Computed values

At the PBEsol level, Cu3ScAl2O6 (No. 12) shows a conduction-band effective mass of 0.67 m_e. According to r2SCAN, CaMnSiCO6 (No. 146) has a formation energy per atom of -2.34 eV atom⁻¹. According to PBEsol, LiNbO3-type MgTiO3 (No. 161) has a low-frequency dielectric constant of 23.6. Experiment gives MgTiO3 (R-3) a static permittivity of 17. At the r2SCAN level, Nb2TiCN2 (I4/mmm) shows a mean density of states in a window of roughly ±0.2 eV centred on EF of 0.332 states/eV per atom. At the PBEsol level, ZrIrZnIn (No. 216) shows a bulk modulus of 159 GPa. According to PBEsol, Mn3HgS3Te (No. 25) (constrained to the Mg3HgS3Te lattice) (remark: without LO-TO splitting) has a highest-frequency Γ mode without LO–TO splitting of 262 cm-1. At the r²SCAN+rVV10 level, HfCuGa5 (No. 123) shows a mean density of states in a window of roughly ±0.2 eV centred on EF of 0.302 states/eV per atom. At the PET-OMat-S (machine-learned potential) level, Hf2TaCN2 (No. 107) shows a formation energy per atom of -1.31 eV atom⁻¹. At the HISS level, Sc5Co4Ni (No. 123) (+0.8% strain applied along the [100] axis) shows a mean density of states in a window of roughly ±0.2 eV centred on EF of 0.313 states/eV per atom, a spin polarisation in the vicinity of the Fermi level of 18.85 %, a maximum site-projected spin moment of 1.576 μ_B, an E(ε) − E(0) of 0.553 meV atom⁻¹ and an axial stress under uniaxial loading (tensile positive) of 1.218 GPa. At the PBEsol level, ordered PbS0.75Se0.25 (No. 160) shows a conduction-band effective mass of 0.60 m_e. According to LDA, GaAl4P3As2 (R3m) has a formation energy per atom of -0.51 eV atom⁻¹. At the r2SCAN level, ScRhAu2 (No. 123) (+1.5% strain applied along the [110] axis) (remark: without LO-TO splitting) shows a highest-frequency Γ mode without LO–TO splitting of 223 cm-1. At the PBEsol level, ordered Hf0.25Zr0.75O2 (No. 10) shows a low-frequency dielectric constant of 34.2. According to r2SCAN, ordered Mo0.25W0.75O3 (No. 1) has a bulk modulus of 45 GPa. At the HSE06 level, AuCuHgSiS4 (No. 82) shows a formation energy per atom of -0.39 eV atom⁻¹. According to SCAN, NaLaTi2O6 (No. 12) has a hole effective mass mh* harmonically averaged over directions of 2.366 m_e. At the r2SCAN level, Mg4Nb2O9 (No. 176) shows a formation energy per atom of -2.94 eV atom⁻¹. Experimentally, Mg4Nb2O9 (P-3c1) has a formation enthalpy of -4424 kJ/mol (powder, DSC heat of reaction of MgO with Nb2O5). According to r2SCAN, ordered Mg0.5Cd0.25Zn0.25Te (No. 8) (under uniaxial strain of +1.5% in the [010] direction, other dimensions fixed) has a lowest q = 0 optical phonon frequency ν_opt (minus sign if imaginary) of 37.11 cm-1, an average high-frequency dielectric constant of 6.123 and a long-wavelength refractive index n∞ averaged over polarisation directions of 2.474. According to PET-OMat-S (machine-learned potential), HfIrPtAu (No. 47) has a bulk modulus of 215 GPa. According to LDA, La3GeSe2 (No. 12) has a mean density of states in a window of roughly ±0.4 eV centred on EF of 0.401 states/eV per atom. According to PET-OMat-S (machine-learned potential), Ti2NiAu (No. 99) has a lowest q = 0 optical phonon frequency ν_opt (minus sign if imaginary) of 116.5 cm-1. At the PBEsol level, LaZrCo2Ge2 (No. 164) (remark: without LO-TO splitting) shows a highest-frequency Γ mode without LO–TO splitting of 237 cm-1. According to PET-MAD-S 1.6 (machine-learned potential), CsPbBiCl6 (No. 149) has a volume of 39.3 Å³/atom. At the PET-OMat-S (machine-learned potential) level, Y2ZrAg3 (No. 164) shows a Hill shear modulus of 19.16 GPa, an isotropic Young's modulus in the Voigt–Reuss–Hill (VRH) scheme of 52.77 GPa, a c11 of 107.7 GPa, a c12 of 59.58 GPa, a c13 of 48.76 GPa and a c33 of 114.7 GPa. At the PBEsol level, Mg4ZnO5 (Immm) (at 2 GPa) shows a lowest q = 0 optical phonon frequency ν_opt (minus sign if imaginary) of 138.8 cm-1, a directionally averaged lattice thermal conductivity κL at 300 K of 20.33 W m-1 K-1 and a κl,avg (300 K, no isotope scattering) of 21.18 W m-1 K-1. According to PBEsol+DMFT, PtNiSe4 (P2/m) (on the lattice of PtNiS4) has a long-time d-shell moment in the paramagnet (maximum over sites) of 0.084 μ_B, a highest instantaneous on-site magnetic moment of the d electrons of 0.961 μ_B and a mass enhancement m*/m of 1.080. According to PBEsol, ordered Sn0.125Ge0.25Si0.625 (No. 25) (biaxially strained by -2.4% in the (100) plane) has an E(ε) − E(0) of 13.60 meV atom⁻¹ and an average in-plane stress (σxx + σyy)/2 (tensile > 0) of -3.969 GPa. According to PBEsol, YIn2AlN4 (Cmmm) (remark: without LO-TO splitting) has a highest-frequency Γ mode without LO–TO splitting of 597 cm-1. At the HISS+SOC level, SrCuSi (P-6m2) (on the lattice of SrGaSi) shows a computed energy gap of 0.00 eV. At the HSE06 level, Hf2ScN (No. 194) (+1.2% strain applied along the [11-20] axis) shows a volume of 17.9 Å³/atom. According to r2SCAN, ordered In0.5Al0.5N (No. 26) (biaxially strained by -0.8% in the (010) plane) has a maximum first-shell bond length around indium of 2.178 Å and an out-of-plane strain normal to (010) of 0.607 %. At the PET-OMat-S (machine-learned potential) level, Rb3AuI2 (I4/mmm) shows a lowest q = 0 optical phonon frequency ν_opt (minus sign if imaginary) of 18.10 cm-1.